First-principles data

r2SCAN gives neutral antisite Si on the Ge sublattice (site 2 of 8) in SnGe4Si (Pm, No. 6) (24-atom cell, from the pure elements) an E_f of 0.04 eV.
r2SCAN gives the WCuAl (0001) surface (P3_112, No. 151) (6.4 Å film) a calculated band-gap energy of 0.00 eV.
WC gives the thallium gallium selenide (100) surface (I4/mcm, No. 140) (4.0 Å film) (remark: doubtful: it includes the strain energy of another functional's geometry) a specific surface energy of 0.30 J m-2.
r2SCAN gives RbInSeS (P2/m) an E_f of -1.05 eV per atom.
vdW-DF2 predicts that PtPdNi2Si2 (P4mm, No. 99) has a volume of 14.0 Å3/atom.
r2SCAN predicts that the TaFe (110) surface (Pm-3m, No. 221) (10.7 Å film) (remark: doubtful) has an E_vac − E_F of 4.48 eV.
r2SCAN+SOC predicts that neutral H in an interstitial position in Hf3GaN (Cmcm, No. 63) (30-atom cell, from the pure elements) (remark: doubtful: it includes the strain energy of another functional's geometry) has an E_f of -0.56 eV.
MS-PBEl predicts that Si substituting for Sn in VPd9Sn2 (P4/mmm) (1 in 4) (remark: doubtful: it includes the strain energy of another functional's geometry) has a substitution energy E_sub of 0.63 eV.
HISS predicts that a freestanding sheet of Ti2VSe6 (C2/m, No. 12) (2 layers) has a calculated band-gap energy of 0.00 eV.
PBEsol gives GdScGe (I4/mmm, No. 139) a magnetization M of 2.61 μB/atom. When it is measured, the net moment is 2.37 μB/atom (from the magnetisation at 70 kOe).
r2SCAN+SOC predicts that Nb2Au (P4/nmm, No. 129) has a DOS within ~0.4 eV of E_F of 0.777 states/eV per atom.
HSE06 predicts that a neutral Ni-site vacancy in Mg3NiO4 (Cmmm, No. 65) (32-atom cell) has a calculated energy separation between the highest filled and lowest empty states of 0.060 eV, a total spin moment per cell of 4 Bohr magnetons and a highest spin moment of any atom of 1.489 Bohr magnetons.